When Mg2CdZnS4 (P3m1) is calculated with DFT (PBEsol), the formation energy is -1.05 eV/atom.
We ran DFT (PBE) on PbSrSn2O6 (Pmm2) and found that its shear modulus (Hill average) is 70.57 GPa, its Young's modulus (Hill average) is 177.9 GPa, its Poisson's ratio (Hill average) is 0.261, its longitudinal speed of sound in a polycrystal is 5.430 km/s and its transverse speed of sound in a polycrystal is 3.089 km/s.
We ran PET-OMAD-S (machine-learned potential) on BaTaO₃ (Pm-3m) and found that its volume is 13.5 Å³/atom.
We ran GW (G0W0@PBE) on ordered Ga₀.₅Al₁.₅O₃ (R3) and found that its computed smallest direct gap is 7.061 eV. In experiments on Ga0.5Al1.5O3 (alloy, R-3c), the band gap is 7.88 eV (film, XPS energy-loss onset).
When CaCd₂Zn₅O₈ (P3m1) is calculated with DFT (PBEsol), the density is 5.572 g/cm³, the mean distance to the nearest neighbour is 2.009 Å, the lattice constant a is 3.359 Å, the lattice constant c is 21.95 Å and the mean distance from the Ca site to its 4 nearest neighbours is 2.159 Å.
We ran DFT (r2SCAN) on a two-dimensional crystal of ScAsSe₂Te (remark: doubtful) and found that its ionization energy is 4.74 eV.
We ran SevenNet-l3i5 (machine-learned potential) on Ge4S3Se5 (C2) (+1% biaxial strain in the (001) plane) and found that its energy relative to the unstrained cell is 0.701 meV/atom and its mean in-plane stress, positive in tension is 0.398 GPa.
When SnGe₂SiO₈ (C2/m) is calculated with rigid-ion Morse (force field), the volume is 9.7 Å³/atom.
When LiBiO₃ (R-3) is calculated with DFT (PBEsol), the density is 7.042 g/cm³ and the mean distance to the nearest neighbour is 2.098 Å.
We ran RPBE on rock-salt TiN (Fm-3m) (+2% biaxial strain in the (110) plane) and found that its volume is 10.1 Å³/atom. Experiment gives unstrained TiN (Fm-3m) a volume of 9.49 Å³/atom (diffraction).
When Hf₂SiN₄ (Imma) is calculated with DFT (PBE) (remark: doubtful: it includes the strain energy of another functional's geometry), the formation energy is -1.08 eV/atom.
When ordered Hf₀.₂₅Zr₀.₇₅Se₂ (P-3m1) ((0001) in-plane biaxial strain of +0.5%) is calculated with GFN1-xTB (tight binding) (remark: doubtful: it relaxed to a cell whose proportions differ from the given one's by over 8%), the energy relative to the unstrained cell is 0.382 meV/atom and the mean in-plane stress, positive in tension is 0.475 GPa.
When In₂AlGaN₃As (Cm) is calculated with DFT (r2SCAN), the formation energy is -0.32 eV/atom.
When Al₂B₂N₃P (Pmm2) (P = 2 GPa) is calculated with GLLB-SC, the computed band gap is 2.76 eV.
When Cs₄Rb₂Mn₂O₇ (P2₁/c) is calculated with PBE+U, the formation energy is -1.70 eV/atom.
We ran PBE+D3(BJ) on alpha-BeBr₂ (-3% axial strain in the [001] direction) and found that its static dielectric constant is 4.1.
We ran SCAN on Rb₂Te (P6₃/mmc) (P = 6 GPa) (remark: doubtful) and found that its mean electron effective mass is 0.32 m_e.
We ran DFT (r2SCAN) on Li₇Sn₂ (Cmmm) and found that its volume is 17.5 Å³/atom. Experiment gives it a volume of 17.84 Å³/atom (diffraction).
When hcp Cd (P63/mmc) is calculated with DFT (PBEsol), the volume is 21.0 Å³/atom. In experiments on it, the volume is 21.59 Å³/atom (diffraction).
We ran RPBE on AgAuGa₂O₄ (P-6m2) and found that its computed band gap is 0.00 eV.
We ran DFT (r2SCAN) on a two-dimensional crystal of Sn₂VS₄Se₂ and found that its net magnetic moment is 0.11 μB/atom.
We ran PET-OMat-S (machine-learned potential) on NbTa3Si4 (Pmmm) and found that its formation energy is -0.24 eV/atom.
We ran MACE-MPA-0 (machine-learned potential) on In₂Ga₂P₃As (R3m) (-3% axial strain in the [0001] direction) and found that its energy relative to the unstrained cell is 7.395 meV/atom and its uniaxial stress, positive in tension is -3.185 GPa.
When wurtzite ZnS (P63mc) is calculated with MACE-MPA-0+D3(BJ) (machine-learned potential), the volume is 19.5 Å³/atom. As measured, it has a volume of 19.81 Å³/atom (diffraction).